[HSE12] Nb2IrPtSi2 in Pmc21, 1 + 1 superlattice: volume = 14.7 Å³ per atom
[SevenNet-0 (machine-learned potential)] Hf2Zr2CuZnGa2 in R-3m, m/n superlattice, m = 2, n = 2: volume = 18.1 Å³ per atom
[DFT (r2SCAN)] Ti2SeS in P-6m2, 1 + 1 superlattice: volume = 16.0 Å³ per atom
[r²SCAN+rVV10] TiNi5 in Cmmm: volume = 11.0 Å³ per atom
[DFT (r2SCAN)] MnCo in Cmcm: volume = 10.1 Å³ per atom
[DFT (r2SCAN)] CrB-type YGe in Cmcm: volume = 22.7 Å³ per atom
[hybrid DFT (HSE06)] ZrTaSiGe3 in Pmm2, m/n superlattice, m = 2, n = 2: volume = 16.6 Å³ per atom
[PET-OMat-S (machine-learned potential)] TaNbCo in P4/nbm, m/n superlattice, m = 2, n = 2: volume = 15.6 Å³ per atom
[WC] Ag3Sn in Imm2: volume = 18.4 Å³ per atom; vs experiment: Ag3Sn (Pmmn): volume 18.49 Å³/atom (diffraction)
[DFT (PBEsol)] Ta2V2GeSi in P4mm: volume = 14.6 Å³ per atom
[PET-OMat-S (machine-learned potential)] HfZrTiAlN in Pmma, 2 + 2 superlattice: volume = 16.2 Å³ per atom
[PET-MAD-S 1.6+D3(BJ) (machine-learned potential)] Rb2HfF4Br2 in C2/m: volume = 23.5 Å³ per atom